First-principles data

At the DD-r²SCANH with spin-orbit coupling level, Be2PI (space group Pna21) shows a calculated VBM–CBM gap of 3.32 eV.
At the r²SCAN, on the structure from HSE06 level, BiCdO2I (space group P21/m, no. 11) shows a r2SCAN electronic dielectric constant ε_∞ of 4.85.
According to r²SCAN+rVV10, Li2PdPt (space group Pnnm) has a net magnetization of 0.00 Bohr magnetons per atom.
At the r²SCAN+rVV10 level, CdTi(BO3)2 (space group R-3c, no. 167) shows a net magnetization of 0.00 Bohr magnetons per atom.
At the r²SCAN+rVV10 level, AgScOBr (space group Pmmn) shows a minimum ħω_p over polarizations of 0.17 eV, a fraction of incident solar radiation absorbed by a flat surface of 59 %, a plasmonic quality factor −ε_1/ε_2 at 633 nm of 0.00, a R(633 nm) of 34 % and a difference in reflectivity between polarization directions at a wavelength of 633 nm of 36 points.
At the HSE06 level, Hg3W7P2S12 (space group P-6) shows a calculated E_g^dir of 1.82 eV, a ρ of 4.76 g/cm³ and a signed distance to the hull of all other phases (positive above) of 29 meV atom⁻¹.
According to Boltzmann equation in PET-MAD, on a structure that the potential relaxed and DFT didn't, NaZnP (space group P4/nmm, no. 129) (temperature: 300, grain: 50) has a mean LTC at 300 K (phonon Boltzmann equation, machine-learned force field) of 3.31 W m⁻¹ K⁻¹, a MLIP-BTE lattice thermal conductivity κ_L in the best-conducting direction at 300 K of 3.86 W m⁻¹ K⁻¹, a smallest principal value of the MLIP-based BTE lattice thermal conductivity tensor at 300 K of 2.19 W m⁻¹ K⁻¹, a max/min LTC anisotropy at 300 K (MLIP-BTE) of 1.76, an average lattice thermal conductivity without isotope scattering at 300 K from the Boltzmann transport equation with a machine-learned interatomic potential of 3.34 W m⁻¹ K⁻¹ and an avg. phonon linewidth/frequency (300 K, BTE, ML potential) of 3.0 %.
At the r²SCAN+rVV10 level, CuInSi2As4 (space group I-4, no. 82) shows a ρ of 5.04 g/cm³, a signed distance to the hull of all other phases (positive above) of -6 meV atom⁻¹ and an atomisation energy per atom of 3.76 eV/atom.
At the r2SCAN level, AgNbMoO6 (space group Cm, no. 8) shows an average volume per atom of 13.7 A^3/atom.
At the r²SCAN, for the best-conducting or the mean polarisation level, YCuAs2 (space group P4/nmm, no. 129) (remark: above a zero of ε1 at 2.27 eV that is too damped to count) shows a lowest plasmon energy for the most conductive or the average polarisation of 16.96 eV.
According to PBEsol, BaOs2P2 (space group I4/mmm, no. 139) has a ρ(300 K) for 8 nm × 8 nm wire of 46.4 μΩ cm.
According to r²SCAN+rVV10, Pr3HfSb5 (space group P63/mcm) has a formation energy of -1.12 eV/atom.
At the PBEsol level, SrPd2Zn2 (space group I4/mmm, no. 139) (compare: mixture) shows a PBEsol equilibrium volume of 19.43 A^3/atom and a formation energy calculated with the PBEsol functional of -0.501 eV/atom.
According to r²SCAN+rVV10, Cd2SeCl2 (space group P3m1, no. 156) has an average volume per atom of 26.0 A^3/atom.
According to r²SCAN+rVV10, antiperovskite Sr3SnO has a ρ of 4.91 g/cm³, a signed distance to the hull of all other phases (positive above) of -65 meV atom⁻¹, an atomisation energy per atom of 4.17 eV/atom and a Fermi-level density of states of 0.00 per eV per atom. In experiments on Sr3SnO (Pm-3m), the density is 4.78 g/cm³ (perovskite type).
According to r2SCAN, NpHf4C5 (space group I4/mmm, no. 139) has an average volume per atom of 13.1 A^3/atom.
According to r²SCAN+rVV10, In5S2Cl (space group I4/mcm, no. 140) has a ρ of 5.47 g/cm³, an atomisation energy per atom of 3.01 eV/atom and a Fermi-level density of states of 0.05 per eV per atom.
At the r2SCAN level, PtSbTe (space group P213, no. 198) shows a formation energy of -0.43 eV/atom.
At the r2SCAN level, Ca2RhH7 (space group Fm-3m, no. 225) shows a ρ of 3.32 g/cm³, a signed distance to the hull of all other phases (positive above) of 116 meV atom⁻¹ and an atomisation energy per atom of 3.08 eV/atom.
At the r²SCAN+rVV10 level, HgSbAsS4 (space group P1) shows a ρ of 5.10 g/cm³, a signed distance to the hull of all other phases (positive above) of 29 meV atom⁻¹ and an atomisation energy per atom of 2.92 eV/atom.
According to r²SCAN with independent particles and G0W0's gap, ordered SnTe0.5Se0.5 (space group Pmn21, no. 31) has a high-frequency dielectric constant ε_∞ in the independent-particle approximation of 16.47, a difference in optical absorption threshold between polarizations of 0.24 eV and a photovoltaic efficiency limit for an absorber thickness of 500 nm of 18.8 %.
According to r²SCAN, of the electrons alone, at long wavelengths, BaBC3N3 (space group R-3c, no. 167) has a real part of the refractive index of 1.989 and a linear birefringence of 0.289.
At the r2SCAN level, CuRhO2 (space group P63/mmc, no. 194) shows a ρ of 7.04 g/cm³ and an atomisation energy per atom of 4.56 eV/atom.
At the r2SCAN level, MnPt5As (space group P4/mmm, no. 123) shows a site magnetic moment (max.) of 4.20 μB, a magnetization of 0.50 T, a modulus of the electron spin polarization P(E_F) of 21 % and a FM stabilisation energy against the most favourable competing order of 21 meV per magnetic atom. Experiment gives it a saturation moment per atom of 0.5059 μB (tetragonal MgPt5As-type, powder, 1.8 K, field-dependent magnetisation).